| Crystal | Space group | System | lab value | Method | Remark | Result |
|---|---|---|---|---|---|---|
| Cd2STe | P-4m2 | - | - | Stillinger-Weber (force field) | - | bulk modulus B_0 49 GPa |
| ScLuAl2O6 | Pmma | - | - | PBE | - | longest center-to-vertex distance in the O coordination polyhedron 2.138 Å |
| Zn4HgS5 | I-4m2 | - | - | LDA | doubtful: it includes the strain energy of another functional's geometry | formation energy per atom -0.72 eV/atom |
| rock-salt LiCl | Fm-3m | -2% biaxial strain in the (001) plane | LiCl (Fm-3m): highest zone-centre phonon = 201 cm⁻¹ (film, far-infrared transmission) | r2SCAN | without LO-TO splitting | highest optical phonon frequency at Γ 239 cm-1 |
| HfTi3O8 | P-4m2 | - | - | HSE06+D3(BJ)-ATM | - | theoretical smallest direct gap 3.909 eV |
| 1T-HfS2 | P-3m1 | - | - | PBE+D3(BJ) | - | G_Hill 28.75 GPa; isotropic Young's modulus in the Voigt–Reuss–Hill (VRH) scheme 69.62 GPa; single-crystal elastic constant C11 146.5 GPa; single-crystal elastic constant C12 27.15 GPa; single-crystal elastic constant C13 8.37 GPa |
| K2NiF4-type Ba2SnO4 | - | - | a = 4.14, c = 13.295 Å (K2MgF4 type); Ba2SnO4 (I4/mmm): density = 6.4 g/cm³ (nanostructure, experimental, nanocrystalline powder, hydrostatic in toluene) | PBEsol | - | a-axis length 4.153 Å; c-axis lattice parameter 13.16 Å; crystallographic density D_x 6.691 g/cc; average nearest-neighbor distance 2.220 Å; minimum distance from Sn to its nearest neighbors 2.072 Å; longest center-to-vertex distance in the Sn coordination polyhedron 2.077 Å |
| IrCu2NiAl4 | Pmm2 | - | - | r2SCAN | doubtful: it includes the strain energy of another functional's geometry | formation energy per atom -0.56 eV/atom |